{"compound": "Ti3CaO7", "space_group": "C2/c, #15", "method": "r2SCANh", "mean atomic volume [Å3/atom]": 11.0}
{"compound": "BeZn3S4", "space_group": "R3m, #160", "method": "DFT-r2SCAN", "density [g/cm3]": 3.78, "formation energy with respect to competing phases [meV/atom]": 37, "cohesive energy E_c [eV/atom]": 3.51}
{"compound": "Cr2PrSi2C", "space_group": "P4/mmm, #123", "system": "(001)-oriented surface", "method": "DFT-PBEsol", "γ_surf [J m⁻²]": 1.72}
{"compound": "ZrPb2O6", "space_group": "Cmmm, #65", "method": "DFT-HSE06", "mean atomic volume [Å3/atom]": 13.5}
{"compound": "BiCa6O6", "space_group": "I4/mmm, #139", "method": "rev-vdW-DF2", "theoretical E_g [eV]": 0.00}
{"compound": "Lu2O2Se (lutetium oxyselenide)", "space_group": "P6_3/mmc, #194", "method": "r2SCAN+rVV10", "incompressibility [GPa]": 133}
{"compound": "LiBiS2", "space_group": "R-3m", "system": "wavelength: 248", "method": "DFT-HSE06", "index of refraction at λ = 248 nm (HSE06)": 2.87, "birefringence at 248 nm from the HSE06 band structure": 0.725}
{"compound": "Hf4BN3", "space_group": "Pm-3m, #221", "method": "DFT-r2SCAN", "shear modulus of elasticity [GPa]": 179, "Young's modulus of elasticity [GPa]": 433}
{"compound": "VTa2Si6", "space_group": "C222, #21", "method": "revTPSS", "formation energy [eV/atom]": -0.62}
{"compound": "TaTi2MgLiC2O3", "space_group": "P6_3mc, #186", "system": "(0001)-oriented surface", "method": "DFT-r2SCAN", "γ_surf [J m⁻²]": 0.98}
{"compound": "BeAl2GeN4", "space_group": "I-42m", "method": "DFT-r2SCAN", "formation energy [eV/atom]": -1.16}
{"compound": "PbCrO4 (lead chromate)", "space_group": "I4_1/a, #88", "method": "DFT-HSE06", "theoretical E_g [eV]": 2.69, "lab value": "PbCrO4 (monazite, monoclinic P21/n, P21/c): band gap 2.3 eV (optical absorption)"}
{"compound": "Ti2GaLiO6", "space_group": "R3, #146", "method": "r2SCANh", "high-frequency dielectric constant": 4.83, "lowest zone-centre optical mode frequency [cm⁻¹]": 200, "ω_max(Γ) with LO–TO splitting [cm⁻¹]": 849}
{"compound": "Sn3InNaGe2", "space_group": "C2, #5", "system": "temperature: 300", "method": "Boltzmann equation in PET-MAD, on a structure that the potential relaxed and DFT didn't", "MLIP-BTE ⟨κ_lat⟩ at room temperature [W m-1 K-1]": 1.73, "lattice contribution to the thermal conductivity at room temperature, maximum over all directions (Boltzmann transport, machine-learnt potential) [W m-1 K-1]": 2.04, "lattice thermal conductivity along the least conductive direction at room temperature (BTE, machine-learned potential) [W m-1 K-1]": 1.45, "ratio of maximum to minimum directional lattice thermal conductivity at room temperature from the Boltzmann transport equation with a machine learning interatomic potential": 1.41, "average isotopically pure lattice thermal conductivity at room temperature (BTE, machine-learning potential) [W m-1 K-1]": 1.74, "mean relative phonon linewidth at room temperature (BTE, machine-learning potential) [%]": 3.71}
{"compound": "SnHgSr2", "space_group": "Fm-3m, #225", "system": "temperature: 600, bands: hse06, carriers: electrons, doping: 19", "method": "AMSET without the carriers' screening of phonons (r2SCAN's bands fitted to HSE06's, with spin-orbit coupling)", "AMSET electron drift mobility at T = 600 K [cm²/(V s)]": 689, "AMSET electron mobility along the second-best axis at 600 K [cm²/(V s)]": 689, "fraction of electron scattering due to polar phonons in the pure crystal at 600 K [%]": 89, "inverse electron lifetime due to polar phonons in the impurity-free crystal at 600 K [per ps]": 17.2, "electron mobility at n = 10¹⁹ cm⁻³ and 600 K (AMSET) [cm²/(V s)]": 609, "AMSET n-type conductivity at 600 K for n = 10¹⁹ cm⁻³ [S/cm]": 2386}
{"compound": "TlTiO5As", "space_group": "Pna2_1, #33", "method": "DFT-r2SCAN", "formation energy [eV/atom]": -2.07}
{"compound": "Cu2GaAlTe4", "space_group": "I-4", "method": "r2SCAN+rVV10", "magnetic moment [μB/atom]": 0.00}
{"compound": "ordered CuSe0.5S0.5", "space_group": "R3m, #160", "method": "r2SCAN+rVV10", "formation energy [eV/atom]": -0.24}
{"compound": "MgGa2N2", "space_group": "R-3m", "method": "DFT-r2SCAN", "formation energy [eV/atom]": -0.66}
{"compound": "ramsdellite titania", "space_group": "Pnma, #62", "method": "DFT-HSE06", "theoretical E_g [eV]": 4.13, "lab value": "TiO2 (phase not stated): band gap 3.21 eV (approximate)"}
{"compound": "IrThSb", "space_group": "Pnma, #62", "method": "DFT-r2SCAN", "density [g/cm3]": 13.22, "formation energy with respect to competing phases [meV/atom]": 67, "cohesive energy E_c [eV/atom]": 6.19, "DOS(E_F) [per eV per atom]": 0.15}
{"compound": "Zr4Sc3CuN8", "space_group": "R-3m, #166", "method": "DFT-r2SCAN", "density [g/cm3]": 5.99, "cohesive energy E_c [eV/atom]": 6.59, "DOS(E_F) [per eV per atom]": 0.153}
{"compound": "ordered Cs1.5Rb0.5PbSi", "space_group": "P-42c, #112", "method": "DFT-HSE06", "theoretical E_g [eV]": 1.16}
{"compound": "SnTi3N", "space_group": "Cmcm, #63", "method": "r2SCAN, from the Fermi surface", "average unscreened plasma frequency [eV]": 2.89}
{"compound": "Nb4Li2O11", "space_group": "R3c, #161", "system": "gap: HSE06, wavelength: 589, thickness: 500", "method": "r2SCAN with independent particles and HSE06's gap, at 589 nm", "real part of the refractive index at 589 nm (provided the direct gap exceeds the photon energy)": 2.27, "double refraction at 589 nm (if that is longer than the direct-gap wavelength)": 0.059}
{"compound": "CaNa2Si4", "space_group": "R-3m, #166", "method": "r2SCAN+rVV10", "density [g/cm3]": 1.95, "formation energy with respect to competing phases [meV/atom]": 42, "cohesive energy E_c [eV/atom]": 3.58, "DOS(E_F) [per eV per atom]": 0.12}
{"compound": "HfRaO3", "space_group": "Pm-3m, #221", "method": "DFT-r2SCAN", "remark": "without LO-TO splitting", "top zone-centre optical mode [cm⁻¹]": 475}
{"compound": "Zr4N3", "space_group": "I4/mmm", "method": "DFT-r2SCAN", "formation energy [eV/atom]": -1.65}
{"compound": "CeZr7O16", "space_group": "P-42m", "method": "DFT-r2SCAN", "mean atomic volume [Å3/atom]": 14.8}
{"compound": "Ga4OSe5", "space_group": "P3m1, #156", "method": "DFT-r2SCAN", "density [g/cm3]": 4.82, "formation energy with respect to competing phases [meV/atom]": 94, "cohesive energy E_c [eV/atom]": 3.52}
{"compound": "GaSiSe", "space_group": "R-3m", "system": "(0001) surface", "method": "r2SCAN+rVV10", "γ_surf [J m⁻²]": 0.13}
{"compound": "Ni2ZnO4", "space_group": "I4_1/amd, #141", "method": "r2SCAN+U", "shear modulus of elasticity [GPa]": 69, "Young's modulus of elasticity [GPa]": 184}